Computed values

- YNiAl5Si in R3m: GGA-PBE volume per atom 19.0 Å³/atom
- Si3H(NH2)NCl7 in P1: HSE theoretical minimum direct energy gap 6.51 eV
- Pb3Mn5V2O16 in P-3m1: r2SCAN+U crystallographic density D_x 6.43 g/cc, ΔE vs. competing phases -8 meV atom⁻¹
- CaHg2Tl in Fm-3m: r²SCAN theoretical E_g 0.00 eV
- Sr3Mn2As2Te2 in R-3m: r²SCAN magnetization M 0.00 μB per atom
- H2Cl2O5 in P21/m: r2SCAN+D4 crystallographic density D_x 1.97 g/cc, ΔE vs. competing phases 173 meV atom⁻¹
- Fe3ZrN4 in Pm-3m: r²SCAN formation energy per atom -0.46 eV/atom
- HfO2 in Pca21: r²SCAN volume per atom 11.1 Å³/atom [experiment: HfO2 (P21/c): volume 11.53 Å³/atom (diffraction)]
- palladium diarsenide (PdAs2) in Pnnm: r²SCAN magnetization M 0.00 μB per atom
- Rb2CuSb in Cmme: HSEsol theoretical minimum direct energy gap 1.62 eV, theoretical E_g (with SOC) 1.62 eV, crystallographic density D_x 4.09 g/cc, ΔE vs. competing phases 52 meV atom⁻¹
- CuAlGeS4 in Imma: r²SCAN volume per atom 17.6 Å³/atom
- BaEuSn2O6 in Cmmm: r²SCAN volume per atom 13.8 Å³/atom